## tetragonal BaO₂
PBE+D3(BJ) results
static dielectric constant ε_0: 15.8
experiment: static permittivity 10.7 (C11, at 2 MHz)

## Fe3Pd [P-6m2]
PET-OMat-S (machine-learned potential) results
volume per atom: 11.6 Å^3/atom
experiment: Fe3Pd (Pm-3m): volume 13.91 Å³/atom (diffraction)

## t-Se
GGA-PBE results
m_h* (harmonic average over directions): 0.467 m_e
experiment: hole mass 1.4 m_e (trigonal, density-of-states)

## O8 P1 Pb3 Ta1 [R3m, No. 160]
r²SCAN results
remark: doubtful: it includes the strain energy of another functional's geometry
E_f: -2.13 eV atom⁻¹

## CoPt2Ni [P3m1], -1.5% biaxial strain in the (0001) plane
GGA-PBEsol results
perpendicular strain ε_⊥ along the (0001) normal: 1.291 %

## LaNbO3 [Pm-3m]
GGA-PBEsol results
E_f: -2.85 eV atom⁻¹

## K1 La1 O6 Ti2 [I4̄2m, No. 121], +3% (001) biaxial strain, out-of-plane dimension fixed
PET-OMat-S (machine-learned potential) results
energy relative to the unstrained structure: 24.48 meV atom⁻¹
average in-plane stress (σ_xx + σ_yy)/2 (tensile > 0): 9.985 GPa

## Mo1 Nb1 S6 W1, freestanding sheet
GGA-PBE results
work function φ: 5.83 eV

## Hf3 Nb1 O8 [Pmm2, No. 25], under uniaxial strain of -2.25% in the [001] direction, other dimensions fixed
GGA-PBE results
remark: doubtful
D(E) averaged from about 0.4 eV below to about 0.4 eV above E_F: 0.308 states/eV per atom

## O1 Sn1, freestanding sheet
HSE06@PBE results
ionisation energy: 6.01 eV

## ordered Si₀.₅Ge₀.₅ [P3̄m1, No. 164]
PET-MAD-S 1.6 (machine-learned potential) results
bulk elastic modulus: 77 GPa

## GaAlPSb [Pmm2]
GGA-PBEsol results
lowest optical phonon frequency at Γ (imaginary shown as negative): 72.46 cm⁻¹

## stannite-type Cu₂MnSnS₄
optB86b-vdW results
net magnetization: 0.60 μB/atom
experiment: saturation moment per atom 0.5875 μB (in a saturating field, 1.4 K, vibrating-sample magnetometry)

## Bi1 Br6 Cs2 Li1 [P4/mmm, No. 123]
PET-OMat-S (machine-learned potential) results
bulk elastic modulus: 14 GPa

## Ni1 O6 Ti2 Zn1 [R3, No. 146]
rigid-ion Morse (force field) results
lowest optical phonon frequency at Γ (imaginary shown as negative): 149.9 cm⁻¹

## ordered Zr₀.₅Ti₀.₅Cl₄ [P2, No. 3], (001) in-plane biaxial strain of +1.5%
HSE results
calculated E_gap: 3.70 eV

## BiSbSe3, sheet, +1% biaxial strain in its plane
LDA results
calculated minimum direct energy gap: 1.002 eV

## B6 Gd1 [Pm3̄m, No. 221]
PET-OMat-S (machine-learned potential) results
E_f: -0.45 eV atom⁻¹

## zinc blende AlP, (111) in-plane biaxial strain of +1%
GGA-PBEsol results
lowest optical phonon frequency at Γ (imaginary shown as negative): 425.1 cm⁻¹
ε_∞ (isotropic average): 8.356
orientationally averaged refractive index in the long-wavelength limit: 2.891
birefringence (n_e − n_o): -0.017
experiment: unstrained AlP (cubic, F-43m): electronic permittivity 7.4; unstrained AlP (zincblende, F-43m): refractive index 3 (at 500 nm)

## ordered GaTe₀.₅Se₀.₅ [P6₃mc, No. 186], (0001) in-plane biaxial strain of -1.5%
LDA results
calculated minimum direct energy gap: 0.583 eV
experiment: GaTe0.5Se0.5 (alloy, monoclinic, C2/m): band gap 1.8 eV (nanostructure, photoluminescence)

## Rb [Im3̄m, No. 229], +2% uniaxial deformation along [001]
RPBE results
calculated E_gap: 0.00 eV
experiment: unstrained Rb (Im-3m): band gap 0 eV (a metal, no gap)

## Ge1 O4 Zr1 [I4̄m2, No. 119]
r²SCAN results
volume per atom: 12.4 Å^3/atom
experiment: Ge1 O4 Zr1 (I41/a): volume 10.41 Å³/atom (diffraction)

## NiAs-type MnSe [P6₃/mmc, No. 194], (0001) in-plane biaxial strain of +2%
GGA-PBEsol results
calculated E_gap: 0.15 eV
experiment: unstrained MnSe (NaCl type, Fm-3m): band gap 2.5 eV

## Cr1 Ge1 Nb1 [P3m1, No. 156]
GGA-PBEsol results
D_calc: 7.844 g/cm3
mean nearest-neighbor separation: 2.525 Å
lattice parameter a: 3.031 Å
c: 5.790 Å
Ge-site bond length averaged over the 6 nearest neighbours: 2.649 Å

## Sb1 Sc1 Se2 Te1 [R3m, No. 160]
SevenNet-l3i5+D3(BJ) (machine-learned potential) results
elastic tensor component C44: 18.19 GPa
Poisson's ratio (Hill): 0.322

## Cd1 Ir1 Li2 [F4̄3m, No. 216]
r²SCAN results
volume per atom: 15.3 Å^3/atom

## YGaAlN3 [P3m1]
GGA-PBE results
m_h* (harmonic average over directions): 0.556 m_e

## Be1 Cd1 Hg1 Te3 [P3m1, No. 156], +0.75% uniaxial deformation along [11̄00]
GGA-PBE results
m_h* (harmonic average over directions): 0.126 m_e
energy relative to the unstrained structure: 0.203 meV atom⁻¹
uniaxial tensile stress (negative in compression): 0.304 GPa

## Mn2AsBr [P3m1]
revPBE results
DOS(E_F): 0.346 states/eV per atom
mean magnitude of the group velocity on the Fermi surface: 1.392 10⁵ m/s
maximum atom-resolved spin moment: 3.665 μ_B

## AlBNSb [P3m1]
r²SCAN results
D(E) averaged from about 0.2 eV below to about 0.2 eV above E_F: 0.158 states/eV per atom

## ordered Sn₀.₃₁₂₅Ge₀.₆₈₇₅ [P3m1, No. 156]
WC results
calculated E_gap: 0.00 eV

## B2 NiAl [Pm3̄m, No. 221], at 4 GPa
LDA results
D(E) averaged from about 0.2 eV below to about 0.2 eV above E_F: 0.386 states/eV per atom
mean magnitude of the group velocity on the Fermi surface: 7.677 10⁵ m/s